tetragonal BrFRb in No. 139, in the unit cell of RbIF
functional: HSE06
calculated energy band gap: 3.48 eV

orthorhombic Cd2Mg2S3Se in No. 25, at a pressure of 1 GPa
functional: HSE06
calculated energy band gap: 2.87 eV

monoclinic Ca2N2Y in No. 12
functional: HSE12s
calculated energy band gap: 0.00 eV

hexagonal FeNiP in No. 189, shear strain of +5.4% between the [11-20] and [0001] directions
functional: vdW-DF-C09
calculated energy band gap: 0.00 eV

trigonal As2C2HfTa3 in No. 156
functional: r2SCAN
calculated energy band gap: 0.00 eV

hexagonal AlCNbZr in No. 186
functional: r2SCAN-L
calculated energy band gap: 0.00 eV

Na4ZnAs2 in R-3m, -2.4% biaxial strain in the (0001) plane
functional: HSE06
calculated energy band gap: 1.19 eV

TeO3 in R-3c
functional: LDA
calculated energy band gap: 1.39 eV
measured: optical gap = 3.1 eV (at an unstated temperature, by diffuse reflectance)

tetragonal AsCaGeRu2 in No. 107, -0.5% biaxial strain parallel to (100)
functional: LDA
calculated energy band gap: 0.00 eV

orthorhombic Ni2Ti in No. 63
functional: HISS
remark: doubtful
calculated energy band gap: 0.00 eV

monoclinic AlLaSSe in No. 6, +0.8% biaxial strain parallel to (001)
functional: HISS
calculated energy band gap: 0.99 eV

orthorhombic AsGa3InP3 in No. 38, [001] axis strained uniaxially by -0.5%
functional: SCAN
calculated energy band gap: 1.13 eV

GeSiC2 in P-4m2, at 8 GPa
functional: GW (G₀W₀@r2SCAN)
calculated energy band gap: 2.40 eV

SrCaAlTaO6 in F-43m
functional: HISS+SOC
calculated energy band gap: 5.94 eV

rhombohedral BaCsF3 in No. 161
functional: GW (G₀W₀@PBEsol)
calculated energy band gap: 8.63 eV

triclinic PdPtS8Sn2 in No. 2, +3.6% biaxial strain parallel to (100)
functional: HSE06+D3(BJ)
calculated energy band gap: 0.84 eV

rhombohedral ordered AlSe0.5S0.5 in No. 160
functional: HSE06
calculated energy band gap: 0.00 eV

tetragonal FeRh2Ti3 in No. 123
functional: OFR2
calculated energy band gap: 0.00 eV

orthorhombic C4Hf3Nb in No. 47
functional: HSE06
calculated energy band gap: 0.00 eV

orthorhombic tantalum(V) oxide in No. 65, shear strain of +3.6% between the [100] and [010] directions
functional: revPBE0
calculated energy band gap: 4.52 eV
measured: unstrained Ta2O5 (Amm2): band gap = 4.0 eV (powder, diffuse reflectance)

orthorhombic AlB2GaN4 in No. 38
functional: PBEsol+D3(BJ)
calculated energy band gap: 3.01 eV

hexagonal Al2CMo2 in No. 194
functional: HSE06
calculated energy band gap: 0.00 eV

tetragonal BeSe4Zn3 in No. 121
functional: PBEsol
calculated energy band gap: 1.84 eV

half-Heusler titanium cobalt antimonide, [110] axis strained by -3%, remaining dimensions unchanged
functional: rSCAN
calculated energy band gap: 1.08 eV

tetragonal magnesium tin nitride in No. 122, [100] axis strained uniaxially by -2%
functional: r2SCAN
calculated energy band gap: 1.47 eV
measured: unstrained MgSnN2 (alloy, Fm-3m): band gap = 2.3 eV

monoclinic MgPb2Se4Sn in No. 12, at a pressure of 2 GPa
functional: LDA
calculated energy band gap: 0.17 eV

cubic AsCLa3 in No. 221, in the unit cell of La3CSb
functional: r2SCAN
calculated energy band gap: 0.00 eV

RbB2NbO6 in R-3
functional: DD-r2SCANH
calculated energy band gap: 5.32 eV

rhombohedral Cd3Mg2STe4 in No. 160
functional: GW (G₀W₀@r2SCAN)
calculated energy band gap: 1.98 eV

cubic Ba2NbO6Zr in No. 225, at a pressure of 2 GPa
functional: PBEsol+DMFT
calculated energy band gap: 0.00 eV

orthorhombic AlAs3In3Sb in No. 25, at a pressure of 2 GPa
functional: LDA
calculated energy band gap: 0.00 eV

monoclinic lead niobate in No. 12
functional: GW (G₀W₀@r2SCAN)
calculated energy band gap: 4.14 eV